First-principles data

GGA-PBE gives vanadium at the Si position (site 1 of 2) in GeSi2N4 [Cc, No. 9] (1 in every 8 substituted) a substitution energy of 1.40 eV. GGA-PBE gives a neutral missing Pd atom (v_{Pd}) in PdNi [R-3m, No. 166] (supercell size: 32 atoms) an avg. 1NN radial relaxation around the defect (+ outward, − inward) of -0.055 angstrom and a displacement d_max of the most displaced host atom of 0.069 angstrom. GGA-PBE predicts that the (100) surface of ZrTiSi2 [Pmn21] (5.6 Å film) has a surface formation energy of 1.82 J m⁻². GGA-PBE gives a neutral missing O atom (v_{O}) (next to 1 Ir and 2 Mo) in IrMoO5 [Amm2, No. 38] (supercell size: 28 atoms) a DOS near EF (about ±0.4 eV) of 0.308 states/eV per atom. In the lab, MnNi3 (Pm-3m) shows a volume of 11.60 Å³/atom (diffraction). PET-OMat-S (machine-learned potential) gives L12 MnNi3 [Pm-3m] a volume of 11.2 A^3/atom. GGA-PBE predicts that InScO3 [R3c, No. 161] has a volume of 12.6 A^3/atom. MACE-MPA-0 (machine-learned potential) predicts that a (001) slab of SrMgO2 [Pnma, No. 62] (slab thickness = 11.4 Å) has a surface formation energy of 1.08 J m⁻². r2SCAN meta-GGA predicts that Mg3ZnIn2 [P-62m, No. 189] has a DOS near EF (about ±0.2 eV) of 0.356 states/eV per atom, a shear modulus (VRH average) of 13.03 GPa, an aggregate Young's modulus Y (VRH) of 35.77 GPa, a c11 of 62.75 GPa, a c12 of 37.65 GPa and a c13 of 32.57 GPa. PBE+D3(BJ) predicts that Br on a lattice site (Br_{Se}) in selenium [P3_121, No. 152] (5.56% Br doping) has an a of 4.011 angstrom, a unit-cell edge length c of 5.243 angstrom, a ⟨dNN⟩ (dopant site, 2-fold coordination) of 2.724 angstrom and a relative change in volume per atom of 0.624 %. optB88-vdW gives a 2D sheet of Mo2SSe3 [Cm, No. 8] (3-layer slab) a mh* (harmonic average over directions) of 1.070 m_0. GGA-PBE gives a (010) slab of Al2B2N3P [Cm, No. 8] (slab thickness = 4.0 Å) an ionization energy of 5.07 eV. r2SCAN meta-GGA gives a (100) slab of Ga2Ta3 [P4/mbm, No. 127] (slab thickness = 13.7 Å) an E_vac − EF of 4.39 eV.